When Mn3SnC (Pm-3m) is measured, the ordered moment is 2.4 μB (cubic antiperovskite, powder, for Mn, neutron diffraction). Mn₃SnC in Pm3̄m was studied in r2SCAN, where its density of states within about 0.2 eV of the Fermi level equals 0.770 states/eV per atom, its spin polarisation near the Fermi level equals -50.91 % and its largest spin moment on one atom equals 2.830 μB.